Simulation summary

Within HSE06@PBE, Sb2WO6 in Aea2, #41 (+4.5% biaxial strain in the (010) plane) is found to have a calculated band gap of 3.18 eV. When Sb2WO6 (P-1) is measured, the band gap is 2.38 eV (nanostructure, UV-vis absorption edge of a suspension).
Within r²SCAN, Bi5AsSe4Te5 in P3m1, #156 is found to have a calculated band gap of 0.27 eV.